Computed values

The (100) face of Ag3Cu (#129) (4.3 Å film) was studied in r2SCAN+SOC (remark: doubtful), where its work function φ equals 4.18 eV. Within HSE06 hybrid DFT, a neutral magnesium interstitial in GaIn2Mg5 (#12) (32-atom cell, from the pure elements) (remark: doubtful: it includes the strain energy of another functional's geometry) is found to have a formation energy of 1.07 eV. Experiment gives GaReSi (P4/nmm) a = 3.194, c = 8.054 Å (primitive tetragonal, ordered MoSi2-related, single crystal, 300 K, single-crystal X-ray diffraction). Within r2SCAN meta-GGA, GaReSi (#129) is found to have an a of 3.189 Å and a lattice parameter c of 8.025 Å. Within MACE-MPA-0 (machine-learned potential), Zr3Ir2PdAl3 (P-62m) is found to have a formation energy of -0.87 eV per atom. Pb substituting for Sn in Sr2Pt4Ga3Sn (P-4m2) (1 in 4) was studied in DFT-LDA, where its mean density of states in a window of roughly ±0.4 eV centred on EF equals 0.482 states/eV per atom. Within mBEEF, CuRuBr6 (C2/m) is found to have a mean density of states in a window of roughly ±0.2 eV centred on EF of 0.535 states/eV per atom, an electron spin polarization in an energy window around EF of -2.40 % and a largest single-site spin moment (m_max) of 1.376 μB. Au3Ba2Sb4Sn (#21) was studied in r2SCAN meta-GGA, where its a equals 7.253 Å, its unit cell dimension b equals 7.305 Å and its lattice parameter c equals 10.71 Å. The (100) face of BaGe3Pt (#107) (4.6 Å film) was studied in BEEF-vdW (remark: doubtful: it includes the strain energy of another functional's geometry), where its E_surf equals 0.64 J/m2.